rigid-ion Morse (force field) predicts that barium orthostannate in Pbam, No. 55 (remark: doubtful: it relaxed to a cell whose proportions differ from the given one's by over 8%) has a K_0 of 87 GPa. DFT (PBEsol) predicts that Ta3Al5 in Cmmm has a K_0 of 150 GPa. Stillinger-Weber (force field) gives Cd1 Hg4 Se5 in I-4, No. 82 a K_0 of 52 GPa. r2SCAN meta-GGA predicts that barium molybdate in I41/amd, No. 141 has a K_0 of 57 GPa. In the lab, BaMoO4 (scheelite, I41/a) shows a bulk modulus of 56 GPa (high-pressure synchrotron powder X-ray diffraction).